| compound | space group | case | method | computed smallest direct gap [eV] | experiment |
|---|---|---|---|---|---|
| InGaP2 | Pmn21 | -2.25% biaxial strain in the (001) plane | r2SCAN meta-GGA | 1.520 | unstrained InGaP2 (alloy, F-43m): band gap 1.9 eV (295 K) |
| ordered InGa0.5Al0.5S3 | P-6m2 | external pressure of 2 GPa | PBE0@PBE | 2.182 | - |
| Pb2SeSO6 | Pm | (010) biaxial strain, ε = -1% | DFT (PBE) | 2.959 | - |
| ordered ZnS0.5Te0.5 | P-4m2 | (110) biaxial strain, ε = -0.75% | PBE0@PBE | 2.465 | - |